## intermetallic YbNiIn2 (Cmcm, orthorhombic), ε_[010] = -1%, uniaxial
PBEsol results
average volume per atom: 20 Å^3/atom
lab value: unstrained YbNiIn2 (Cmcm): volume = 21.08 Å³/atom (diffraction)

## intermetallic VMnFeGa (F-43m, cubic)
r2SCAN results
remark: doubtful
average volume per atom: 13 Å^3/atom

## NaF5 (I41/amd)
PBEsol results
average volume per atom: 13 Å^3/atom

## Hf3BN2 (Immm, orthorhombic)
vdW-DF-cx results
average volume per atom: 12 Å^3/atom

## gallium aluminum carbide GaAl2C (R-3m, rhombohedral)
MACE-MPA-0 (machine-learned potential) results
average volume per atom: 15 Å^3/atom

## intermetallic Ni4Cu3 (I4/mmm, tetragonal)
EAM (force field) results
average volume per atom: 11 Å^3/atom

## strontium boride SrB6 (Pm-3m, cubic), ε_[110] = -0.75%, uniaxial
r2SCAN results
average volume per atom: 10 Å^3/atom

## PtRe2Se2Te4 (P-6m2, hexagonal)
rev-vdW-DF2 results
average volume per atom: 25 Å^3/atom